## LaCrO3 (space group Pnma)
r2SCAN+U results
volume: 11.8 Å³ per atom
measured: volume = 11.71 Å³/atom (diffraction)

## Sr6RhPd (space group C2/m)
r2SCAN+rVV10 results
volume: 41.6 Å³ per atom